First-principles data

CuAl2 (copper dialuminide) in P-3m1 by RPBE -> DOS within ~0.2 eV of E_F 0.275 states/eV per atom
LaRhSi3 in I4mm by DFT-PBEsol -> basal-plane ρ_e-ph at 300 K 26.57 μΩ·cm, c-axis ρ_e-ph at 300 K 31.53 μΩ·cm, EPC constant λ 0.454, 300 K electron mean free path 6.788 nm; vs observed: electron–phonon coupling constant = 0.5 (BaNiSn3-type tetragonal, ceramic, by McMillan's formula, specific heat with McMillan inversion)